Computed values

KLaHf2O6 (potassium lanthanum hafnium oxide) (I-42m, tetragonal) | r2SCAN meta-GGA | computed width of the largest electronic gap close to EF: 4.588 eV | computed energy gap between occupied and unoccupied states: 4.588 eV
B1 N1 (P-6m2, hexagonal), neutral interstitial boron (B_i), 48 atoms per supercell | DFT-LDA | computed width of the largest electronic gap close to EF: 1.014 eV | computed energy gap between occupied and unoccupied states: 0.365 eV; vs experiment: undoped B1 N1 (P-6m2): optical gap 6.04 eV (deep-UV cryogenic micro-photoluminescence of the exciton)
Ag6 As4 Na3 P2 Sc3 (P321, trigonal), neutral phosphorus monovacancy (VP), 36 atoms per supercell | HSE06 hybrid DFT | computed width of the largest electronic gap close to EF: 0.206 eV | computed energy gap between occupied and unoccupied states: 0.000 eV
Al2GaP3 (aluminum gallium phosphide) (P3m1, trigonal), neutral antisite gallium on the phosphorus sublattice (GaP) (next to 1 Al and 3 Ga), 24 atoms per supercell | rSCAN | computed width of the largest electronic gap close to EF: 0.457 eV | computed energy gap between occupied and unoccupied states: 0.000 eV
Ge1 Si5 (Cmc2_1, orthorhombic) | DFT-LDA | computed width of the largest electronic gap close to EF: 0.393 eV | computed energy gap between occupied and unoccupied states: 0.393 eV
diamond cubic Si (Fd-3m, cubic) | revPBE | computed width of the largest electronic gap close to EF: 0.683 eV | computed energy gap between occupied and unoccupied states: 0.683 eV; vs experiment: band gap 1.12 eV (diamond cubic, 300 K, absorptance spectroscopy with Tauc analysis)
InGa2AlO6 (indium gallium aluminum oxide) (R3, rhombohedral) | r2SCAN meta-GGA | computed width of the largest electronic gap close to EF: 3.356 eV | computed energy gap between occupied and unoccupied states: 3.356 eV
PbSnO3 (lead tin oxide) (R3c, rhombohedral) | revPBE+D3(BJ) | computed width of the largest electronic gap close to EF: 1.713 eV | computed energy gap between occupied and unoccupied states: 1.713 eV; vs experiment: PbSnO3 (Fd-3m): band gap 2.8 eV (powder, UV-vis diffuse reflectance)
chalcopyrite CuGaS2 | LAK | computed width of the largest electronic gap close to EF: 1.616 eV | computed energy gap between occupied and unoccupied states: 1.616 eV; vs experiment: band gap 2.33 eV
Y2Sc3N5 (yttrium scandium nitride) (C2/m, monoclinic) | mBJ | computed width of the largest electronic gap close to EF: 1.039 eV | computed energy gap between occupied and unoccupied states: 1.039 eV
InScO3 (P63/mmc) | DFT (PBE) | computed width of the largest electronic gap close to EF: 2.400 eV | computed energy gap between occupied and unoccupied states: 2.400 eV
M'-YTaO4, tungsten substituting for tantalum (WTa), site fraction 1/4 | HSE06@PBE | computed width of the largest electronic gap close to EF: 3.497 eV | computed energy gap between occupied and unoccupied states: 1.546 eV | total spin magnetic moment of the cell: 1 μ_B | maximum local spin moment: 0.661 μ_B; vs experiment: YTaO4 (P2/c): optical gap 5.1 eV (at an unstated temperature, from absorption and luminescence, on a powder)
CdHgTe2 (Cm) | r2SCAN meta-GGA | computed width of the largest electronic gap close to EF: 0.332 eV | computed energy gap between occupied and unoccupied states: 0.332 eV
MgCdZn6O8 (magnesium cadmium zinc oxide) (Cm, monoclinic), phosphorus substituting for oxygen (PO) (site 2 of 6), site fraction 1/16 | RPBE+D3 | computed width of the largest electronic gap close to EF: 0.330 eV | computed energy gap between occupied and unoccupied states: 0.000 eV
Ge2 Hf1 O8 Sn1 (Cmm2, orthorhombic) | r2SCAN meta-GGA | computed width of the largest electronic gap close to EF: 2.568 eV | computed energy gap between occupied and unoccupied states: 2.568 eV
rutile (TiO2), hydrogen substituting for oxygen (HO), site fraction 1/16 | HSEsol | computed width of the largest electronic gap close to EF: 2.613 eV | computed energy gap between occupied and unoccupied states: 0.290 eV | total spin magnetic moment of the cell: 1 μ_B | maximum local spin moment: 0.279 μ_B; vs experiment: undoped TiO2 (rutile, P42/mnm): band gap 3.01 eV